Computed values

Within LDA, DyCuNiGe2 (I-4m2) (remark: doubtful) is found to have a DOS within ~0.2 eV of EF of 3.533 states/eV per atom.

Within r2SCAN+D3(BJ), C2F3N (P21/c, monoclinic) (at 1.5 GPa) (remark: doubtful) is found to have a directionally averaged hole effective mass (harmonic mean) of 5.551 m_0.

Within optB86b-vdW, PuCo2 (Fd-3m, cubic) (remark: doubtful: the run may have ended in a false, metastable or unconverged electronic or spin state) is found to have a magnetic moment of 0.00 μ_B/atom.

Within MACE-MPA-0 (machine-learned potential), Mo4RuPt2Ni (Amm2) is found to have a V/N of 14.6 Å³ per atom.

Ga2Al2N3P (Cm, monoclinic) (+2% uniaxial strain along [001]) was studied in r2SCAN, where its DOS within ~0.2 eV of EF equals 0.025 states/eV per atom, its strain-induced change in total energy equals 3.350 meV/atom and its applied uniaxial stress (σ > 0 for tension) equals 4.245 GPa.

Within vdW-DF-C09, Mo3VS2Se6 (Pm, monoclinic) (+2.4% biaxial strain in the (001) plane) is found to have a DOS within ~0.4 eV of EF of 0.332 states/eV per atom.

Within HSE06+BSE, BN (R3m, rhombohedral) is found to have a lowest direct exciton binding energy of 0.517 eV and a BSE refractive index at 589 nm of 2.086. Measurements on BN (cubic (zincblende), F-43m) find a refractive index of 2.117 (at 589 nm, 300 K). Measurements on BN (hBN, P63/mmc) find an exciton binding energy of 149 meV, or 0.149 eV (single crystal, optical absorption and cathodoluminescence).

Cr2Ir (Cmcm) (-1.5% biaxial strain in the (001) plane) was studied in r2SCAN, where its V/N equals 12.4 Å³ per atom.

MgHgPt3Si (R3m, rhombohedral) was studied in LDA, where its DOS within ~0.2 eV of EF equals 0.193 states/eV per atom.

Within r2SCAN, NbMoCr3C2 (Cm) (-2% uniaxial strain along [001]) is found to have a maximum first-shell bond length around chromium of 2.368 Å and a mean transverse normal strain of 0.731 %.

WRuNi2 (I4/mmm, tetragonal) was studied in PET-OMat-S (machine-learned potential), where its formation energy from the elements equals -0.02 eV/atom.

Within HSE06+D3, C22H14N2 (P21/c) is found to have a V/N of 9.3 Å³ per atom. Experiment gives it a volume of 9.59 Å³/atom (293 K, diffraction).

Within HSE06+D3, CO2-III is found to have a theoretical band gap Eg of 8.33 eV.

MnCr2SiSe6 (R3) (-1% biaxial strain in the (0001) plane) was studied in r2SCAN, where its V/N equals 20.3 Å³ per atom.

Within TM, Ta3MoSi2 (Fmm2, orthorhombic) (remark: doubtful: it includes the strain energy of another functional's geometry) is found to have a formation energy from the elements of -0.61 eV/atom.

Within PBEsol+DMFT, Fe5Ga2Ge (I4/mmm) is found to have a theoretical band gap Eg of 0.00 eV.